With MS-PBEl, we obtain for In4P3Sb (Pmm2) (remark: doubtful: the gap is so narrow that the bands may be crossed or inverted) a calculated direct gap Eg,dir of 0.069 eV.

With HSE06, we obtain for AuGaSTe (I212121) a calculated direct gap Eg,dir of 0.544 eV and a harmonic mean of the directional hole effective masses of 0.157 mₑ.

Calculations on CsSiTe3 (P-1) with r2SCAN+D3(BJ) yield a calculated direct gap Eg,dir of 1.574 eV.

With HSE06, we obtain for B7NP6 (I-4m2) a calculated direct gap Eg,dir of 1.280 eV.

Calculations on ScInN2 (P4/nmm, No. 129) (-1.5% (001) biaxial strain) with PBEsol yield a calculated direct gap Eg,dir of 0.491 eV.

With HSE06, we obtain for HfPt4S10 (C2/m, No. 12) a calculated direct gap Eg,dir of 1.840 eV.

With HSEsol, we obtain for InGaSTe (P-3m1, No. 164) a calculated direct gap Eg,dir of 0.468 eV.

With DD-r2SCANH, we obtain for GeSe2 (C2221, No. 20) a calculated direct gap Eg,dir of 2.394 eV. In experiments on GeSe2 (P21/c), the band gap is 2.74 eV (at an unstated temperature).

Calculations on Sb2Se2Te (R-3m) with HSE06+D3(BJ) yield a calculated direct gap Eg,dir of 0.539 eV.

Calculations on scheelite-type SrMoO4 (+0.75% (001) biaxial strain) with HSE06 yield a calculated direct gap Eg,dir of 5.249 eV.

With WC, we obtain for In2B3N5 (I-4m2, No. 119) (at p = 2 GPa) a calculated direct gap Eg,dir of 0.612 eV.

Calculations on Zn2SeS (R3m, No. 160) with HSE06 (remark: doubtful: the cell may not be fully relaxed) yield a calculated direct gap Eg,dir of 1.345 eV.